crystal, space group, system, expt., method, remark, result
tetragonal Ga₃AsSb₂, I4̄m2, "ε_[001] = -2.4%, uniaxial", -, PBEsol, -, strain energy per atom 2.824 meV per atom; stress along the uniaxial loading direction (positive for tension) -1.355 GPa
rock-salt HfN, Fm3̄m, -, "shear modulus = 202 GPa (cubic), Young's modulus = 530 GPa (fcc), C11 = 679 GPa (295 K, neutron scattering), C12 = 119 GPa (rock salt)", vdW-DF-cx, -, DOS within ~0.2 eV of EF 0.297 states/eV per atom; mean Fermi speed 11.21 10⁵ m/s; Hill shear modulus 158.6 GPa; modulus of elasticity (Hill average) 400.5 GPa; single-crystal elastic constant C11 608.7 GPa; single-crystal elastic constant C12 117.6 GPa
monoclinic K₂TaNbO₆, Pm, -, -, PBEsol, -, theoretical lowest direct band-gap energy E_dir 2.265 eV
tetragonal SnSi₁₁, P4̄m2, "biaxially strained by +3% in the (001) plane, cell otherwise fixed", -, r²SCAN, -, lowest zone-centre optic mode frequency (negative when imaginary) 74.85 1/cm
rhombohedral Ni₃SO₆, R3, ferromagnetic (101̄0) planes stacked antiferromagnetically, -, optB88-vdW, -, theoretical Eg 0.40 eV
monoclinic InGa₅As₃Sb₃, Cm, -, -, PET-OMat-S (machine-learned potential), -, heat of formation -0.19 eV/atom
hexagonal SrZrRu₆Si₄, P6/mmm, P = 4 GPa, -, PBE, -, DOS within ~0.4 eV of EF 0.822 states/eV per atom
rhombohedral Ti₄C₃, R3m, "uniaxial strain ∥ [0001]: +2%, transverse dimensions constant", -, MEAM (force field), doubtful: it relaxed to a cell whose proportions differ from the given one's by over 8%, strain energy per atom 4.800 meV per atom; stress along the uniaxial loading direction (positive for tension) 6.269 GPa
rhombohedral NbReS₂Se₂, R3m, P = 1 GPa, -, PBE+D3(BJ), -, relative volume variation -1.665 %
HfTaNbN3, Cm, -, -, MACE-MPA-0 (machine-learned potential), -, incompressibility 321 GPa
CdHgZnS3, P3m1, -, -, PBE, "doubtful: the pseudopotential, basis or grid may have caused an error", lowest zone-centre optic mode frequency (negative when imaginary) 30.14 1/cm
ScTiAl2O6, P-3m1, on the lattice of ScYAl2O6, -, PBEsol, -, DOS within ~0.2 eV of EF 0.296 states/eV per atom; degree of spin polarisation around EF 100 %; largest local spin magnetic moment μ_spin 0.863 μ_B